Calculated properties

| Compound | Symmetry | experiment | Theory | V/N [Å³ per atom] |
|---|---|---|---|---|
| Zn3Cd2S4Te | R3m | - | Stillinger-Weber (force field) | 23 |
| AlGaSb2 | R3m | - | PET-OMat-S+D3(BJ) (machine-learned potential) | 29 |
| PtHfSi | Pnma | volume 15.91 Å³/atom (diffraction) | PET-OMAD-S (machine-learned potential) | 16 |
| MnP-type WP | - | volume 14.39 Å³/atom (diffraction) | LDA | 14 |
| MoTiZrN3 | Pm | - | r²SCAN | 11 |
| TiSiN2O | P2_1 | - | r2SCAN+D3(BJ)-ATM | 14 |
| cubic TiBaO3 | - | volume 13.61 Å³/atom (diffraction) | PET-OMat-S (machine-learned potential) | 13 |
| Sn4Ge4Te9S3 | P1 | - | rVV10 | 32 |
| BiCu | P6_3/mmc | - | CHGNet 0.3.0 (machine-learned potential) | 22 |
| HfPbSi2O8 | Cmm2 | - | PBE | 11 |
| MoTaS4 | Cm | - | optB88-vdW | 19 |
| SnGe2N4 | P2_1/m | - | LDA | 13 |
| RuCu | R-3m | - | PBEsol | 13 |
| Li2H4O2BrCl | P21/m | - | PBE+D3 | 12 |
| FeB-type NiY | Pnma | volume 20.34 Å³/atom (diffraction) | PBEsol | 19 |
| ZnCa3O4 | P-43m | - | vdW-DF2 | 17 |
| TaCu3Se3S | R3m | - | PBEsol | 21 |
| TiNiCd | P-62m | - | MACE-MPA-0 (machine-learned potential) | 16 |
| NiPtSi2 | Pmn2_1 | - | LDA | 13 |
| Ru2LaSi2 | I4/mmm | - | SevenNet-l3i5 (machine-learned potential) | 18 |
| Zn4Cd8Se3S5Te4 | P1 | - | r²SCAN | 27 |
| body-centered cubic Ta | - | volume 18.06 Å³/atom (diffraction) | PBE | 18 |
| PtTiSi | F-43m | - | PBEsol | 17 |
| 2H-NbS2 | P63/mmc | - | rev-vdW-DF2 | 19 |
| Si3GeN4O2 | P1 | - | PBE | 13 |
| PdCs2F6 | Fm-3m | volume 20.25 Å³/atom (diffraction) | PET-MAD-S 1.6 (machine-learned potential) | 20 |
| PbSiC2 | P3m1 | - | PBEsol | 14 |
| 1T-TiTe2 | P-3m1 | volume 26.76 Å³/atom (diffraction) | rev-vdW-DF2 | 27 |
| GaAuSTe | R3m | - | PBE | 27 |
| GaPt2Sb | Pmn2_1 | - | PBEsol | 18 |
| Eu4ClF7 | P-43m | - | PBEsol | 17 |
| Al3AsN2 | Cmc2_1 | - | MACE-MPA-0 (machine-learned potential) | 14 |